First-principles data

MnAs [Fm-3m] was studied in DFT-LDA, where its average volume per atom equals 15.3 Å3/atom. In experiments on MnAs (Pnma), the volume is 16.73 Å³/atom (diffraction).